Simulation summary

When trigonal S₄Te₂Zr₃ (space group P3̄m1) (at a pressure of 3 GPa) is calculated with rVV10 (remark: without LO-TO splitting), the maximum zone-center phonon frequency (no LO-TO splitting) is 324 cm-1. We ran PBEsol on ScNbO4 (space group I41/amd) (remark: without LO-TO splitting) and found that its maximum zone-center phonon frequency (no LO-TO splitting) is 921 cm-1. When delafossite silver indium oxide (space group R3̄m) (ε = +2% along [112̄0], all other strain components zero) is calculated with MACE-MPA-0 (machine-learned potential) (remark: without LO-TO splitting), the maximum zone-center phonon frequency (no LO-TO splitting) is 509 cm-1. When unstrained AgInO2 (3-layer polytype, R-3m) is measured, the highest zone-centre phonon is 614 cm⁻¹ (powder, Raman). When rhombohedral As₂In₅N₂Sb (space group R3m) is calculated with r2SCAN (remark: without LO-TO splitting), the maximum zone-center phonon frequency (no LO-TO splitting) is 526 cm-1. When orthorhombic Ca₂GaNiPt (space group Imm2) (at a pressure of 3 GPa) is calculated with PBEsol (remark: without LO-TO splitting), the maximum zone-center phonon frequency (no LO-TO splitting) is 246 cm-1. When Heusler Co₂GaTa is calculated with PET-OMat-S (machine-learned potential) (remark: without LO-TO splitting), the maximum zone-center phonon frequency (no LO-TO splitting) is 207 cm-1. When trigonal AgCl₆Cs₂Rh (space group P3̄m1) (-2% biaxial strain parallel to (101̄0)) is calculated with PBEsol (remark: without LO-TO splitting), the maximum zone-center phonon frequency (no LO-TO splitting) is 313 cm-1. We ran LDA on Ir2Ni (space group P-3m1) (remark: without LO-TO splitting) and found that its maximum zone-center phonon frequency (no LO-TO splitting) is 281 cm-1.